crystal & symmetry & case & experimental value & theory & remark & result \\
\hline
Cu2ZnSnS4 & I-4 & - & - & PBE+D3(BJ) & doubtful: the gap is so narrow that the bands may be crossed or inverted & calculated min. direct gap 0.054 eV \\
ordered CdS$_{0.375}$Se$_{0.625}$ & No. 10 & - & - & GGA-PBEsol & - & calculated band gap 0.00 eV \\
Ta$_{2}$Mo$_{4}$CN$_{5}$ & No. 156 & (0001)-plane biaxial strain: -1% & - & r²SCAN & - & electronic density of states near the Fermi level (within about 0.4 eV) 0.368 states/eV per atom \\
GaTe (gallium monotelluride) & - & sheet, +1.5% uniaxial strain along the shortest lattice vector & - & GGA-PBEsol & - & E$_{vac}$ − E$_{VBM}$ 5.33 eV \\
cobalt hafnium zirconium silicide (Co$_{6}$HfZr$_{2}$Si$_{6}$) & No. 12 & - & - & r²SCAN & - & d$_{min}$(Zr–first shell) 2.870 Å; longest Zr bond length in the first coordination shell 3.037 Å \\
Cd$_{6}$SeS$_{2}$Te$_{3}$ & No. 157 & - & - & SevenNet-0 (machine-learned potential) & - & formation energy from the elements -0.53 eV/atom \\
CaHfB4C4 & P4/m & - & - & MACE-MPA-0 (machine-learned potential) & without LO-TO splitting & ω$_{max}$(Γ) 1347 cm-1 \\
PbSn & F222 & - & - & GGA-PBEsol & - & electronic density of states near the Fermi level (within about 0.2 eV) 0.542 states/eV per atom \\
PbSiGe$_{2}$ & No. 156 & (0001)-plane biaxial strain: -1.6% & - & GGA-PBEsol & - & electronic density of states near the Fermi level (within about 0.4 eV) 0.208 states/eV per atom; total energy per atom referenced to zero strain 4.585 meV per atom; direction-averaged in-plane stress σ$_{ip}$ (positive for tension) -1.710 GPa \\
paraelectric lithium metatantalate & - & (0001)-plane biaxial strain: +3% & unstrained LiTaO3 (R3c): smallest direct gap = 4.9 eV (298 K) & HSE06@PBE & - & calculated min. direct gap 4.985 eV \\
ordered Ta$_{0.25}$Nb$_{0.75}$P & No. 25 & (010)-plane biaxial strain: -1.2% & - & GGA-PBEsol & - & atomic volume 15.3 Å³ per atom \\
MnFePd$_{3}$Ni$_{3}$ intermetallic & No. 115 & - & - & SevenNet-l3i5 (machine-learned potential) & - & atomic volume 13.1 Å³ per atom \\
Sr$_{2}$OS & No. 166 & - & - & PBE0@PBE & - & calculated band gap 4.36 eV \\
ZrSiO4 & P4/nbm & +1.5% shear strain between [100] and [001] & - & rigid-ion Morse (force field) & - & total energy per atom referenced to zero strain 0.889 meV per atom; tangential stress 1.927 GPa \\
Ge$_{2}$BiSb$_{3}$Te$_{8}$ & No. 160 & (0001)-plane biaxial strain: -0.75% & - & rev-vdW-DF2 & - & cell parameter a 4.268 Å; cell parameter along the c axis 83.33 Å; ρ 6.594 g/cm3; average distance from each atom to its closest neighbor 2.999 Å; d$_{min}$(Te–first shell) 2.846 Å; longest Te bond length in the first coordination shell 3.256 Å \\
TaPO5 & C2/c & -1.2% biaxial strain in the (100) plane & - & r²SCAN & - & total energy per atom referenced to zero strain 3.045 meV per atom; direction-averaged in-plane stress σ$_{ip}$ (positive for tension) -2.711 GPa \\
wurtzite cadmium(II) selenide & No. 186 & - & band gap = 1.7 eV (bulk) & GW (G0W0@PBE) & - & calculated band gap 1.32 eV \\
hafnium tin oxide (Hf$_{3}$SnO$_{8}$) & No. 215 & - & Hf3SnO8 (alloy, Pbcn): static permittivity = 13 (dielectric measurement) & r²SCAN & - & static ε$_{r}$ 35.0 \\
ordered Hf$_{2}$Al$_{0.5}$Ga$_{0.5}$ & No. 124 & - & - & LDA (VWN) & doubtful: it includes the strain energy of another functional's geometry & configurational energy (I422 ordering taken as zero) 4.826 meV per atom \\
MgCd3S2Se2 & Amm2 & - & - & SevenNet-0 (machine-learned potential) & - & atomic volume 27.3 Å³ per atom \\
HfOS (hafnium oxysulfide) & No. 115 & - & - & GW (G0W0@PBEsol) & - & calculated min. direct gap 2.880 eV \\
ordered NbS$_{0.5}$Se$_{1.5}$ & - & sheet & - & GGA-PBEsol & - & work function Φ 5.66 eV \\
lead cadmium tantalum phosphide (Pb$_{3}$CdTaP$_{4}$) & No. 215 & pressurized to 8 GPa & - & PET-OMat-S (machine-learned potential) & - & atomic volume 25.6 Å³ per atom \\
alpha-alane (aluminum trihydride) & - & - & - & GGA-PBE & - & lowest Γ-point phonon frequency excluding acoustic modes (imaginary reported as negative) 309.8 cm-1 \\